When Ga1 Os2 Ta1 in #225 is calculated with r2SCAN+rVV10, the cell volume per atom is 15 Å^3/atom.
When Cu2 Mn1 Ni1 O6 in #146 is calculated with r2SCAN+U, the highest magnetic moment on any atom is 2.54 μB, the magnetization is 0.12 T and the energy change from FM to the most stable non-FM ordering is -24.9 meV per magnetic atom.
When La1 Li1 Sb2 in #129 is calculated with r2SCAN+rVV10, the ΔE vs. competing phases is -30 meV atom⁻¹ and the density of states at the Fermi energy is 0.20 per eV per atom.
In the lab, GeI2 (P-6m2) shows a volume of 32.94 Å³/atom (diffraction). When CdI2-type GeI2 in P-3m1 is calculated with r2SCAN+rVV10, the cell volume per atom is 36 Å^3/atom.
We ran r2SCAN+rVV10 on Li2 Pb2 Te3 in #166 and found that its cell volume per atom is 30 Å^3/atom.
We ran GGA-PBEsol on Li2 Mo1 N4 Sr2 in #2 and found that its ΔEf is -0.8 eV/atom.
We ran r²SCAN on Sc2TcCu in P4/mmm and found that its cell volume per atom is 17 Å^3/atom.
In the lab, InBi (P4/nmm) shows a volume of 29.88 Å³/atom (diffraction). When InBi (indium bismuthide) in #129 (compare: structure) is calculated with GGA-PBEsol, the GGA-PBEsol atomic volume is 29.25 Å^3/atom and the E_f (PBEsol) is -0.013 eV/atom.
When Be2 C2 Sc1 in #164 is calculated with r²SCAN, the ΔEf is -0.3 eV/atom.
When Ag1 Lu1 S2 in #109 is calculated with r2SCAN+rVV10 (remark: without LO-TO splitting), the highest Γ-point phonon frequency is 302 cm-1.
When C1 S1 Sc2 in #194 is calculated with r²SCAN, the magnetic moment per atom is 0.0 Bohr magnetons per atom.
We ran PBEsol, with HSE06's band energies on In1 O2 Rb1 in #166 (carriers: electrons) and found that its electron mobility along the highest-mobility axis (full matrix elements) is 190 cm2/V·s, its basal-plane electron mobility (tetragonal, trigonal or hexagonal crystal) is 190 cm2/V·s, its c-axis electron mobility is 130 cm2/V·s, its electron mobility weighted by the density-of-states effective mass to the power 3/2 is 28 cm2/V·s, its electron momentum scattering time is 30 fs and its n-type Seebeck coefficient magnitude predicted by that model for 10¹⁸ carriers/cm³ is 290 uV/K.
We ran a learned potential, quasi-harmonic to first order, on a structure that the potential relaxed and DFT didn't on La3Ni3Sb4 in I-43d and found that its average linear thermal expansion coefficient at room temperature (machine-learning potential) is 12.7 ppm/°C, its mean αL (ML potential, 300–1000 K) is 12.9 ppm/°C, its Grüneisen parameter γ at room temperature (MLIP) is 1.78, its thermal pressure coefficient at room temperature from a machine-learning potential is 3.13 MPa/K, its linear thermal expansion coefficient along the a axis at room temperature from a machine-learning potential is 12.7 ppm/°C and its MLIP-predicted axial thermal expansion coefficient αb at room temperature is 12.7 ppm/°C.
When Cs1 Ga1 O2 in #122 is calculated with r²SCAN, the cell volume per atom is 18 Å^3/atom.
We ran HSE on Ga1 In1 Se2 in #31 and found that its theoretical band-gap energy is 1.7 eV.
When GeO2 (P3121) is measured, the formation enthalpy is -550 kJ/mol (298 K, thermochemical tables). We ran r²SCAN on GeO2 (germanium dioxide) in #141 and found that its ΔEf is -1.7 eV/atom.
When CaN2 (calcium diazenide) in #139 is calculated with r²SCAN, the cell volume per atom is 13 Å^3/atom.
We ran r²SCAN on Ba1 Nb2 O7 Rb2 in #12 and found that its ΔEf is -2.9 eV/atom.
We ran r²SCAN on P3 Pd5 Sr1 in #63 and found that its magnetic moment per atom is 0.0 Bohr magnetons per atom.
When Be4 Pd2 S3 Se3 in #115 (temperature: 300) is calculated with Boltzmann equation in PET-MAD, on a structure that the potential relaxed and DFT didn't, the relative coherence contribution to the lattice thermal conductivity at room temperature (BTE, machine-learned potential) is 1 %, the MLIP-BTE ratio of four-phonon to total scattering for heat-conducting modes at room temperature is 7 % and the phonon mean-free-path at a normalised accumulated thermal conductivity of 0.5 at room temperature (Peierls–Boltzmann equation, ML interatomic potential) is 37.3 nm.
When In1 Na1 Se2 in #166 is calculated with r2SCAN+rVV10 with independent particles and HSE06's gap, at long wavelengths, the independent-particle birefringence Δn in the long-wavelength limit is 0.130 and the long-wavelength refractive index (IPA) is 2.58.
We ran r2SCAN+rVV10 on Ca3 Ge1 Se4 in #31 and found that its me* is 0.39 mₑ.
We ran HSE on Si(OH)2F2 in P21/c and found that its theoretical band-gap energy is 8.3 eV.
We ran r²SCAN on La1 S2 Sc1 in #166 and found that its magnetic moment per atom is 0.0 Bohr magnetons per atom.
When H3 K1 Ta1 in #221 is calculated with r²SCAN, the cell volume per atom is 13 Å^3/atom.
When RbBrO3 (rubidium bromate) in #160 is calculated with r²SCAN, the magnetic moment per atom is 0.0 Bohr magnetons per atom.
We ran r2SCAN+rVV10 on B2 Rb2 Se7 in #15 (remark: without LO-TO splitting) and found that its highest Γ-point phonon frequency is 662 cm-1.
We ran r²SCAN on Heusler Ru2MnGa in Fm-3m and found that its crystallographic density Dx is 10.25 g/cm³, its cohesive energy (E_coh) is 5.00 eV/atom and its density of states at the Fermi energy is 0.433 per eV per atom.
We ran r²SCAN on Cu4 In4 K1 in #87 and found that its magnetic moment per atom is 0.0 Bohr magnetons per atom.
When Ca2NiHg in Cmcm is calculated with r²SCAN, the ΔEf is -0.3 eV/atom.
When B3 F1 O10 Pb6 in #57 is calculated with r2SCAN, of the electrons alone, at long wavelengths, the optical refractive index is 2.051 and the optical anisotropy Δn is 0.093.
Experimentally, CaHI (P4/nmm) has a volume of 24.70 Å³/atom (diffraction). When CaHI (calcium hydride iodide) in #129 is calculated with r2SCAN+rVV10, the cell volume per atom is 23 Å^3/atom.